[PET-OMat-S (machine-learned potential)] hexagonal zinc sulfide: polycrystalline shear modulus in the Voigt-Reuss-Hill approximation = 34.83 GPa, Young's modulus E in the Hill approximation = 90.18 GPa, C11 = 122.9 GPa, C12 = 54.38 GPa, C13 = 41.34 GPa, C33 = 138.3 GPa [experimental value: shear modulus = 33.3 GPa (single crystal), Young's modulus = 87.3 GPa (single crystal), C11 = 131.2 GPa, C12 = 60 GPa (wurtzite (2H), single crystal, 298 K), C13 = 46 GPa (single crystal, ultrasonic), C33 = 138 GPa (single crystal, ultrasonic)]
[PET-OMat-S (machine-learned potential)] 6H-SiC in P63mc, started as P63mc: average volume per atom = 10.5 Å³/atom [experimental value: volume = 10.36 Å³/atom (6-layer polytype, diffraction)]
[DFT-PBE] orthorhombic Ti₂SiGe in #47, (100) biaxial strain, ε_∥ = +2.4%, ε_⊥ = 0: avg. NN distance r_NN = 2.670 angstrom, d_min(Si–first shell) = 2.670 angstrom, maximum distance from Si to its first-shell neighbors = 2.992 angstrom
[PET-OMat-S (machine-learned potential)] cubic Ti₃SiC₄ in #215: polycrystalline shear modulus in the Voigt-Reuss-Hill approximation = 45.42 GPa, Young's modulus E in the Hill approximation = 124.7 GPa, C11 = 205.6 GPa, C12 = 141.2 GPa, C44 = 57.17 GPa